DFT results

At the DFT (PBE) level, cubic STO shows an electronic dielectric constant of 6.29. Measurements on it find an electronic permittivity of 6.2 (from n squared).

At the vdW-DF3-opt2 level, Mo2N (space group I41/amd) shows a lattice parameter a of 4.239 Å and a c of 7.974 Å. Experiment gives it a = 4.2, c = 8 Å (diffraction).

According to revPBE+D3, the Co-Fe-Ga compound Co<sub>2</sub>FeGa (space group Fm-3m) has a Co spin moment of 1.22 μ_B and a Fe spin moment of 2.76 μ_B.

At the PBE+U level, V<sub>6</sub>O<sub>13</sub> (hexavanadium tridecaoxide) (space group C2/m) shows a volume of 11.8 Å^3/atom. Experiment gives V6O13 (C2/m) a volume of 11.49 Å³/atom (diffraction).

At the SCAN level, NaIn(TeO<sub>3</sub>)<sub>2</sub> (space group Pbca) shows a formation energy from the elements of -1.48 eV per atom.

At the revPBE level, H4B2O4 (space group P21/c) (remark: it relaxed far from the starting structure) shows a lattice parameter a of 12.290 Å, a b-axis length of 7.836 Å, a c of 10.216 Å and a β of 140.59 °.

At the HSE06+D3 level, defect stannite HgIn<sub>2</sub>Te<sub>4</sub> shows an electronic dielectric constant of 9.49. In the lab, it shows an electronic permittivity of 8.57 (defect stannite, single crystal, in the basal plane, 300 K, infrared reflectivity).

According to HSEsol, LaPt (space group Cmcm) has a lattice parameter a of 3.953 Å, a b-axis length of 10.930 Å and a c of 4.549 Å. In the lab, it shows a = 3.974, b = 11.037, c = 4.558 Å (on the paper's own axes).

At the RPBE level, CrB-type ScSi (space group Cmcm) shows a formation energy from the elements of -0.80 eV per atom.

According to PBE+D3, 2H-MoSe2 (space group P63/mmc) has a formation energy from the elements of -0.68 eV per atom. As measured, it has a formation enthalpy of -234.2 kJ/mol, or -0.8091 eV/atom (powder, 298.15 K, fluorine-combustion calorimetry).

According to r2SCAN meta-GGA, β-silicon carbide has an electronic dielectric constant of 6.52. Experiment gives it an electronic permittivity of 6.38 (3C, 298 K).

At the HSE06+D3 level, D022 NbAl3 (space group I4/mmm) shows a volume of 15.0 Å^3/atom.

According to r2SCAN+rVV10, corrected for spin-orbit coupling, vacancy-ordered double perovskite rubidium hexabromostannate (space group Fm-3m) has a formation energy from the elements of -1.40 eV per atom.

According to AM05, the Pt-Hg compound PtHg<sub>2</sub> (space group P4/mmm) has a longitudinal sound velocity of 3.12 km/s, a shear sound velocity of 1.44 km/s and a Debye temperature θ<sub>D</sub> of 169 K. When it is measured, the Debye temperature is 167 K (tetragonal, from recoil-free fraction, two-phase HgPt + Hg2Pt sample, 199Hg Mössbauer spectroscopy).

According to r2SCANh, siderite (FeCO3) (space group R-3c) has a bulk modulus K of 128 GPa. In experiments on it, the bulk modulus is 117 GPa (siderite, 300 K).

According to PBE+D3, the cesium holmium zinc telluride CsHoZnTe<sub>3</sub> (space group Cmcm) has a formation energy from the elements of -1.07 eV per atom.